Ge2As2S2Te3 (Cm) | r2SCAN meta-GGA | volume: 27.6 Å³ per atom
Hf2CS2 (I4/mmm, no. 139) | PBE+D3(BJ) | volume: 19.7 Å³ per atom
ordered GeHf0.5Ti0.5O3 (Fm-3m, no. 225) | SevenNet-0 (machine-learned potential) | volume: 12.6 Å³ per atom
BaPb3S2Se2 (R-3m) | DFT (PBEsol) | volume: 28.6 Å³ per atom
WMoN2 (Pmm2) | DFT-LDA | volume: 9.8 Å³ per atom
ZnW6SiSe6 (P-6, no. 174), at 3 GPa | DFT (PBE) | volume: 18.4 Å³ per atom
vanadium(III) chloride (VCl3) (R-3, no. 148), +1.5% biaxial strain in the (0001) plane | rVV10 (remark: not the ground state) | volume: 22.9 Å³ per atom; vs experimental value: unstrained VCl3 (R-3): volume = 22.62 Å³/atom (diffraction)
ordered In0.25Ga0.75P (R3m, no. 160), +2.4% uniaxial strain along [1-100] | DFT (PBE) | volume: 22.5 Å³ per atom
CrB-type nickel monoboride | r2SCAN meta-GGA | volume: 7.9 Å³ per atom; vs experimental value: volume = 8.02 Å³/atom (diffraction)
Mo4S2SeTe5 (P3m1) | rev-vdW-DF2 | volume: 22.7 Å³ per atom
CuAu-ordered GaSb0.5As0.5, +0.75% biaxial strain in the (100) plane | PW91 | volume: 27.6 Å³ per atom
AlScCu2O4 (C2/m, no. 12) | DFT (PBEsol) | volume: 11.3 Å³ per atom
SnZnAg6 (Pmm2, no. 25), at 5 GPa | PET-MAD-S 1.6 (machine-learned potential) | volume: 16.7 Å³ per atom
MoHfN2 (P-3m1, no. 164) | r2SCAN meta-GGA | volume: 10.9 Å³ per atom
27R-silicon carbide, +2% biaxial strain in the (0001) plane | r2SCAN meta-GGA | volume: 10.7 Å³ per atom; vs experimental value: unstrained SiC (27-layer polytype, R3m): volume = 10.34 Å³/atom (diffraction)
SiO2 (Fd-3m) | PET-MAD-S 1.6+D3(BJ) (machine-learned potential) | volume: 16.8 Å³ per atom; vs experimental value: volume = 15.04 Å³/atom (diffraction)
B2 nickel monoaluminide, at 4.5 GPa | MEAM (force field) | volume: 11.6 Å³ per atom; vs experimental value: NiAl (Pm-3m) at ambient pressure: volume = 11.96 Å³/atom (diffraction)
GaAlPBi (Pm) | PET-OMat-S (machine-learned potential) | volume: 26.8 Å³ per atom
ordered HgS0.75Se0.25 (P3m1, no. 156) | r2SCAN meta-GGA | volume: 26.9 Å³ per atom
NaTl-type LiZn (Fd-3m) | PET-OMAD-S (machine-learned potential) | volume: 13.9 Å³ per atom; vs experimental value: volume = 15.14 Å³/atom (diffraction)
InSb3S6 (R3m, no. 160) | DFT-LDA | volume: 22.4 Å³ per atom
trigonal tellurium | PET-OMat-S (machine-learned potential) | volume: 35.2 Å³ per atom; vs experimental value: volume = 33.77 Å³/atom (diffraction)
ordered Sn0.5Si0.25Ge0.25O2 (Immm, no. 71), +2% biaxial strain in the (001) plane | rigid-ion Morse (force field) | volume: 10.7 Å³ per atom
SnSi5Ge6 (C2, no. 5), -2% biaxial strain in the (010) plane | GFN1-xTB (tight binding) | volume: 23.3 Å³ per atom